Computed values

crystal	space group	case	theory	result	expt.
InBAlN$_{3}$	P2$_{1}$, no. 4	-	RPBE	m$_{e}$* 0.37 m_0	-
germanium tetrafluoride	I4/mmm, no. 139	under 2 GPa pressure	PBE+D3(BJ)	volume per atom 11.7 Å3/atom	GeF4 (I-43m) at ambient pressure: volume 16.50 Å³/atom (diffraction)